Within DFT-HSE06, trigonal KYZn₄P₄ (space group No. 164) is found to have a theoretical least direct gap of 1.84 eV.
tetragonal K₄Nb₂₀WO₅₅ (space group No. 83) was studied in DFT-HSE06, where its theoretical least direct gap equals 2.79 eV.
V3Mo3Te2Se10 (space group P31m) was studied in DFT-r2SCAN (remark: the magnetic order is undecided), where its largest atomic moment equals 1.25 μB, its magnetisation equals 0.09 T, its size of the spin polarisation at Fermi level equals 76 % and its lead of parallel spins over the best other order equals 0.0 meV per magnetic atom.
Within r2SCAN+rVV10, orthorhombic CuGeO₃ is found to have a formation energy of -1.40 eV per atom.
monoclinic Ba₃La₉O₁₅N (space group No. 6) was studied in DFT-HSE06, where its theoretical least direct gap equals 3.15 eV and its theoretical band gap with spin-orbit coupling equals 2.98 eV.
Within DFT-r2SCAN, orthorhombic ordered Ba₀.₂₅Sr₀.₇₅Al₂ (space group No. 25) is found to have a magnetic moment of 0.00 μB per atom.
cubic HoGaO₃ (space group No. 206) was studied in DFT-HSE06 (remark: 4f levels left out), where its theoretical band gap equals 5.14 eV.
Within rev-vdW-DF2, tetragonal Ta₄Nb₂RhSe₂ (space group No. 139) is found to have a density of 11.84 g/cm³, an energy above competing phases of 130 meV/atom and a states at Fermi level of 0.60 per eV per atom.
monoclinic Y₂Ta₃Ge₄ (space group No. 14) was studied in DFT-r2SCAN, where its mean energy of a set of vacancies equals 2.37 eV.
trigonal CsSc₄SnO₂Te₂ (space group No. 164) was studied in DFT-r2SCAN, where its volume equals 21.0 Å³ per atom.
Within DFT-r2SCAN, V3Mn4Co (space group Im-3m) is found to have a density of 6.97 g/cm³, an energy above competing phases of 10 meV/atom, a cohesive energy of 4.17 eV/atom and a states at Fermi level of 0.76 per eV per atom.
Within HSEsol, orthorhombic Ba₃Ge₄S (space group No. 62) is found to have a formation energy of -1.02 eV per atom.
K2ZnZrSeS3 (space group Cm) was studied in DFT-r2SCAN, where its energy of the cheapest swap of two unlike atoms equals 1.75 eV.
Within r2SCAN+rVV10, orthorhombic Cs₃RbPtTe (space group No. 26) is found to have a shear modulus of 6 GPa and a Young's modulus of 15 GPa.
rhombohedral LuInF₆ (space group No. 148) was studied in DFT-HSE06, where its theoretical band gap equals 7.94 eV.
YZr2O5Cl (space group P21/c) was studied in r2SCAN+rVV10, where its formation energy equals -3.68 eV per atom.
Within DFT-r2SCAN, the (11-1) surface of PrCoSn2 (space group P21/m) is found to have a work function of 4.05 eV.
Within r2SCAN+rVV10, monoclinic NaBiS₂ (space group No. 15) is found to have a volume of 23.2 Å³ per atom.
Within r2SCAN+rVV10, for its lowest face, Cs2HgBe11NiHf12Te12 (space group P1) is found to have a surface energy of 0.23 J/m² and a work function of 1.90 eV.
Y2SeS2 (space group C2/c) was studied in r2SCAN+rVV10, where its density equals 4.06 g/cm³, its energy above competing phases equals 35 meV/atom and its cohesive energy equals 5.82 eV/atom.
rhombohedral CsSc₂ThAsTe₃ (space group No. 160) was studied in DFT-r2SCAN, where its density equals 6.12 g/cm³, its energy above competing phases equals 23 meV/atom, its cohesive energy equals 4.51 eV/atom and its states at Fermi level equals 0.42 per eV per atom.
Within DFT-r2SCAN, shandite Ni₃Pb₂S₂ is found to have a volume of 17.9 Å³ per atom. In experiments on it, the volume is 17.51 Å³/atom (diffraction).
Within DFT-r2SCAN, interstitial He in Rh2CuGa4 (space group R3m) (remark: in a cell of 21 atoms) is found to have a binding energy of one added He atom of -1.13 eV and a volume that one added He atom takes up of 4.4 Å³.
rhombohedral Cd₄Ta₃SbO₁₄ (space group No. 166) was studied in DFT-r2SCAN, where its magnetic moment equals 0.00 μB per atom.